Computed values

PaInO4 (space group P4/mmm, No. 123); HSE06; calculated least direct gap 3.99 eV; density 9.25 g/cm³; energy above competing phases 69 meV/atom
Ca3SiO (space group Pnma); HSE06; calculated least direct gap 0.61 eV [experiment: band gap 0.87 eV (powder, diffuse reflectance)]